Simulation summary

Q: What does DFT-PBEsol give for ZrV3N4 [Pm-3m]?
A: The volume is 9 A^3/atom.

Q: What does DFT (LDA) give for antifluorite magnesium stannide [#225] (P = 4.5 GPa)?
A: The volume is 23 A^3/atom.
In the lab, Mg2Sn (Fm-3m) at ambient pressure shows a volume of 25.80 Å³/atom (diffraction).

Q: What does PBE+U give for TlCrRhO4 [#15]?
A: The volume is 15 A^3/atom.

Task: estimate the DFT-PBE result for LaLuF6 [#10].
Answer: volume 16 A^3/atom

Q: What does DFT (LDA) give for Ge3As4 [#159]?
A: The volume is 24 A^3/atom.

Task: estimate the PET-MAD-S 1.6 (machine-learned potential) result for NaAgCl2 [P4/mmm].
Answer: volume 22 A^3/atom

Task: estimate the DFT-PBEsol result for Nb2O5 [Pmm2] (+1% biaxial strain in the (010) plane).
Answer: volume 12 A^3/atom
As measured, unstrained Nb2O5 (C2/c) has a volume of 11.91 Å³/atom (diffraction).

Task: estimate the DFT (LDA) result for Ba2BiTaO6 [R-3] (+1% biaxial strain in the (0001) plane).
Answer: volume 15 A^3/atom